First-principles data

| compound | symmetry | system | method | remark | result | experimental value |
|---|---|---|---|---|---|---|
| Ta₂VMo₃ (101) surface | P4/mmm | 6.0 Å thick layer | HSEsol | - | calculated E_gap 0.00 eV | - |
| ordered Zr₀.₅Ti₁.₅Mn | P4/mmm | point defect Co(Mn), 25% Co-doped | r2SCAN+rVV10 | - | density of electronic states g(E) within roughly 0.4 eV on either side of the Fermi level 0.867 states/eV per atom | - |
| stannite-type Cu₂HgSnSe₄ | - | - | HSEsol | - | calculated largest gap near E_F 0.325 eV; calculated energy of the lowest unoccupied state relative to the highest occupied state 0.325 eV | band gap = 0.17 eV (tetragonal) |
| Pd4In3 | R-3 | Pb substituting for In, 1 in 12 | PBEsol | doubtful | substitution energy 0.85 eV | - |
| KAuCl4 | P21/c | - | r2SCAN+SOC | doubtful: it includes the strain energy of another functional's geometry | ΔH_f -1.13 eV atom⁻¹ | formation enthalpy = -609 kJ/mol (isoperibol solution calorimetry) |
| Cu₇BiO₁₂ | Im3̄ | neutral point defect Bi(Cu) (6-fold site), 40-atom supercell, elemental reference states | HSE06 | doubtful: it includes the strain energy of another functional's geometry | formation energy -2.06 eV | - |
| In₂TeS₄ | C2/m | - | PET-MAD-S 1.6+D3(BJ) (machine-learned potential) | - | V/N 25.7 Å3/atom | - |
| La2AlSi | P21/m | (100) surface, 17.5 Å film | r2SCAN+D4 | - | density of electronic states g(E) within roughly 0.2 eV on either side of the Fermi level 1.016 states/eV per atom | - |